Computed values

According to DFT-r2SCAN, TiSbTe in Immm has a bulk modulus B of 78 GPa.

According to DFT-r2SCAN, ThOTe in P4/nmm has a bulk modulus B of 35 GPa.

According to r2SCAN+rVV10, LiAgCdSiS4 in I-4 has a bulk modulus B of 55 GPa.

According to r2SCAN+rVV10, Be4PoTe3 in I-42m has a bulk modulus B of 59 GPa.

At the DFT-r2SCAN level, KScIr5Ge2 in P4/mmm shows a bulk modulus B of 70 GPa.

According to r2SCAN+rVV10, PbO2 in P6_3mc has a bulk modulus B of 69 GPa. In experiments on PbO2 (III), the bulk modulus is 223 GPa.

According to DFT-r2SCAN, Mo31Rh5Al4 in P4/mmm has a bulk modulus B of 258 GPa.

According to DFT-r2SCAN, kesterite-type Cu2MgSnSe4 has a bulk modulus B of 59 GPa.

At the DFT-r2SCAN level, YB4 in P4/mbm shows a bulk modulus B of 184 GPa. In the lab, it shows a bulk modulus of 185 GPa (powder, high-pressure X-ray diffraction).

At the DFT-r2SCAN level, Ti5ON4 in Immm shows a bulk modulus B of 280 GPa.

According to DFT-r2SCAN, Y6IrO12 in R-3 has a bulk modulus B of 155 GPa.

According to DFT-r2SCAN, Ta4Ru5Rh in C2/m has a bulk modulus B of 276 GPa.

According to r2SCAN+rVV10, SrLaTe2 in P4/mmm has a bulk modulus B of 48 GPa.

According to r2SCAN+rVV10, AgVP2S6 in P2/c has a bulk modulus B of 32 GPa.

At the r2SCAN+rVV10 level, (SF6)(F2) in R-3 shows a bulk modulus B of 9 GPa.

At the DFT-r2SCAN level, BeWN2 in R3m shows a bulk modulus B of 307 GPa.

At the DFT-r2SCAN level, SrO in P4/mnc shows a bulk modulus B of 80 GPa. Experimentally, SrO (rocksalt, Fm-3m) has a bulk modulus of 88 GPa (adiabatic).

According to DFT-r2SCAN, Ag2Be3O4 in R-3m has a bulk modulus B of 144 GPa.

According to r2SCAN+rVV10, Mg3Be4Te7 in C2 has a bulk modulus B of 50 GPa.

According to DFT-r2SCAN, HfNbC2 in P6_3/mmc has a bulk modulus B of 276 GPa.

According to r2SCAN+U, Sr8Fe7WO24 in Pm-3m has a bulk modulus B of 168 GPa.

According to r2SCAN+rVV10, Sc2Zr5S13 in P-1 has a bulk modulus B of 40 GPa.

At the DFT-r2SCAN level, Ba2Rh2Al in Immm shows a bulk modulus B of 45 GPa.

At the r2SCAN+rVV10 level, La16Ga8AsN23 in P2 shows a bulk modulus B of 123 GPa.

At the DFT-r2SCAN level, Al4Si33C36 in P3m1 shows a bulk modulus B of 218 GPa.

At the DFT-r2SCAN level, K3Cu3W2S7 in P21 shows a bulk modulus B of 25 GPa.

At the DFT-r2SCAN level, SrPd3O4 in Pm-3n shows a bulk modulus B of 174 GPa.

According to DFT-r2SCAN, Zr4CuAl7 in R-3m has a bulk modulus B of 124 GPa.

At the r2SCAN+rVV10 level, Pr2ZrS5 in Pnma shows a bulk modulus B of 85 GPa.

According to r2SCAN+rVV10, LiTlZn2O4 in Pmn21 has a bulk modulus B of 101 GPa.

At the r2SCAN+rVV10 level, Th2SiTe2 in R-3m shows a bulk modulus B of 32 GPa.

According to r2SCAN+rVV10, CsLaY2F10 in I4/mmm has a bulk modulus B of 94 GPa.